Crystal, Space group, System, experimental value, Theory, Remark, Result
ZrNi₂Si₂, I4/mmm, "zinc on the nickel site, substitution level 1/10", -, vdW-DF2, -, density of states within about 0.4 eV of the Fermi level 0.503 states/eV per atom
Cd₅Se₂Te₃, Imm2, "(100) facet, 9.0 Å slab", -, HSE06 hybrid DFT, -, ionization potential 5.96 eV
ZnBa₂CuO₄, P4/mmm, -, -, revTPSS, -, theoretical band gap 0.00 eV
ScRhCoIn, F4̄3m, "(110) facet, 8.8 Å slab", -, r2SCAN meta-GGA, -, density of states within about 0.2 eV of the Fermi level 0.675 states/eV per atom
LaN2, C2/c, "(010) surface, 4.1 Å film", -, DFT (PBEsol), -, surface energy 1.23 J/m²
NiAgCu4Al2, R3m, "(11-20) surface, 10.3 Å film", -, r2SCAN+rVV10, doubtful, density of states within about 0.2 eV of the Fermi level 0.386 states/eV per atom
Al₅NP₃As, Imm2, "(100) facet, 3.8 Å slab", -, HSE12s, -, electron affinity 3.84 eV
Ga₄NAs₃, Amm2, "neutral nitrogen vacancy defect, 32-atom cell, μi = μi(pure element)", -, HSE06 hybrid DFT, doubtful: it includes the strain energy of another functional's geometry, formation energy 1.10 eV
MoFe2Pt3, P4/mmm, "(110) surface, 3.8 Å film", -, HSEsol, -, net magnetic moment 1.26 μB per atom
NbVS5, P21/m, "sheet, 1 layer", -, r2SCAN+D3(BJ)-ATM, -, cleavage energy 0.35 J/m²
YSc₂N₃, P2₁/m, -, -, DFT (PBEsol), -, formation energy -1.95 eV per atom
Ta₅Mo₃, Pmm2, "neutral antisite tantalum on the molybdenum sublattice (next to 4 Mo and 4 Ta), simulation box of 32 atoms", -, DFT (PBEsol), -, density of states within about 0.4 eV of the Fermi level 0.913 states/eV per atom
Cs₂PdI₂Br₄, I4/mmm, "selenium on the bromine site, substitution level 1/16", -, SevenNet-l3i5 (machine-learned potential), -, substitution energy 1.01 eV
CaCu₄Zn₂, I4/mmm, -, -, r2SCAN meta-GGA, -, volume 14.7 Å³ per atom
HfCo2Ga, Fm-3m, -, -, HSE03, -, density of states within about 0.4 eV of the Fermi level 0.659 states/eV per atom; spin polarisation near the Fermi level -31.18 %; largest spin moment on one atom 1.330 μB
HfAu₄Hg, C2/m, -, -, BEEF-vdW, doubtful: it relaxed to a cell whose proportions differ from the given one's by over 8%, volume 20.0 Å³ per atom
LiCl, P6₃/mmc, -, LiCl (Fm-3m): volume = 17.00 Å³/atom (diffraction), PET-OMat-S+D3(BJ) (machine-learned potential), -, volume 15.8 Å³ per atom
BaSrSi, Pnma, "(100) surface, 12.6 Å film", -, r2SCAN+SOC, -, ionization potential 1.80 eV
RhSn2, I4/mcm, "Ag substituting for Rh, 1 in 8", -, N12, doubtful, substitution energy 1.60 eV
D03 Fe₃Si, -, "bismuth on the iron site (next to 8 Fe), substitution level 1/24", -, AM05, -, density of states within about 0.4 eV of the Fermi level 0.943 states/eV per atom; spin polarisation near the Fermi level 0.27 %; net spin moment of the cell 35.72 μB; largest spin moment on one atom 2.621 μB
C14 Laves phase BaMg₂, -, "neutral magnesium vacancy defect (12-fold site), simulation box of 36 atoms", -, SCAN, -, density of states within about 0.4 eV of the Fermi level 0.793 states/eV per atom
Rb₂PdBr₄Cl₂, I4/mmm, -, -, r2SCAN meta-GGA, -, lattice constant a 7.283 Å; lattice constant c 10.37 Å
chalcopyrite AgAlS₂, -, "boron on the aluminum site, substitution level 1/10", -, r2SCAN meta-GGA, -, substitution energy 2.54 eV
Sr₂RhGa, R3m, -, -, DFT (PBEsol), -, formation energy -0.46 eV per atom
Mg₂NiAg, Fm3̄m, "neutral silver vacancy defect, 32-atom cell, μi = μi(pure element)", -, MS-PBEl, -, formation energy 0.78 eV
CoCu3Al6, P3m1, -, -, DFT (PBEsol), -, density of states within about 0.2 eV of the Fermi level 0.193 states/eV per atom
Zr₃S₂Se₄, -, two-dimensional crystal, -, DFT-LDA, -, electron affinity 5.42 eV
beta-MoGe₂, -, "(100) facet, 8.2 Å slab", -, HSE06 hybrid DFT, -, density of states within about 0.2 eV of the Fermi level 0.495 states/eV per atom
Ta₅Si₃, Fmmm, "chromium on the silicon site (9-fold site), substitution level 1/12", -, r2SCAN meta-GGA, -, lattice constant a 9.236 Å; lattice constant b 9.220 Å; lattice constant c 11.93 Å; mean distance from the doped site to its 9 nearest neighbours 2.596 Å; change in volume per atom 0.544 %
Zr2IrZn, P21/m, "(001) surface, 12.2 Å film", -, DFT (PBEsol), -, surface energy 2.18 J/m²
Bi₄Ge₃O₁₂, I4̄3d, "ruthenium on the bismuth site, substitution level 1/8", -, r2SCAN meta-GGA, -, net spin moment of the cell 1 μB; largest spin moment on one atom 0.687 μB
V2Ir3Zn, P4/mmm, "Al substituting for Zn, 1 in 4", -, HSE06 hybrid DFT, -, density of states within about 0.4 eV of the Fermi level 0.632 states/eV per atom